DFT results

According to HSE06, a chlorine atom occupying a fluorine lattice site in a sheet of ZrP<sub>2</sub>O<sub>6</sub>F<sub>2</sub> (sublattice concentration 1/6) (remark: doubtful) has an EA of 2.89 eV.

At the r2SCAN level, Hf<sub>2</sub>Pt<sub>2</sub>AlSb (hafnium platinum aluminum antimonide) (I-42d, #122) shows an atomic volume of 20.4 Å³ per atom.

According to vdW-DF3-opt2, the (1 0 1) surface plane of BiNbO<sub>4</sub> (bismuth niobium oxide) (I4<sub>1</sub>/a, #88) (thickness t = 9.6 Å) has a calculated min. direct gap of 3.234 eV. In the lab, bulk BiNbO4 (P-1) shows a band gap of 3.36 eV (powder, diffuse reflectance).

According to AM05, TiMnFeAl (F-43m) has a calculated electronic band gap of 0.00 eV.

At the PBEsol level, Ta substituting for Cu in Cu2CdSnTe4 (I-42m) (1 in 8) (remark: doubtful) shows a substitution energy E<sub>sub</sub> of 2.11 eV.

According to PET-OMat-S (machine-learned potential), BaPdGe (barium palladium germanide) (P2<sub>1</sub>3, #198) has an enthalpy of formation of -0.71 eV per atom.

At the PBEsol level, MgAl<sub>2</sub>O<sub>4</sub> (magnesium aluminum oxide) (R3m, #160) shows an ε<sub>s</sub> of 8.8. Measurements on MgAl2O4 (spinel, Fd-3m) find a static permittivity of 8.5.

According to PET-OMat-S (machine-learned potential), the (0 1 0) surface plane of Ti<sub>5</sub>Sb (titanium antimonide) (Cmmm, #65) (thickness t = 13.0 Å) has a surface energy σ of 1.79 J/m^2.